Simulation summary

spin-polarised G0W0 from HSE06 (with PBEsol+U's spin-orbit coupling added) predicts that murdochite-type Ni6MnO8 has a splitting of the conduction edge between the spins by G0W0 from HSE06 with spin-orbit coupling of 0.69 eV, a band gap by G0W0 from HSE06 with spin-orbit coupling of 3.95 eV and a margin from the conduction edge up to the lowest empty d level by G0W0 from HSE06 with spin-orbit coupling of 0.00 eV.
HSE06, with r2SCAN's spin-orbit correction gives Ba2CdAs2 (Cmc21) a calculated band gap in the cell of 1.14 eV.
r2SCAN+rVV10 predicts that chalcopyrite MgSnAs2 (I-42d) has a density of 4.45 g/cm³, an energy above competing phases of -23 meV/atom and a cohesive energy of 3.24 eV/atom.
r2SCAN+D4 predicts that C14S4F8 (P21/c) has a volume of 13.7 Å³/atom. In the lab, it shows a volume of 14.04 Å³/atom (293 K, diffraction).
PBEsol gives AgAlSnTe4 (I-4) a density of 5.64 g/cm³ and an energy above competing phases of 40 meV/atom.
r²SCAN gives wurtsalt ZnZrN2 (P3m1) an energy of formation of -1.12 eV/atom.
r²SCAN predicts that xenotime YPO4 (I41/amd) has a volume of 12.0 Å³/atom. Experimentally, it has a volume of 11.94 Å³/atom (diffraction).
r²SCAN predicts that MnAl2 (I4/mmm) has a volume of 14.1 Å³/atom.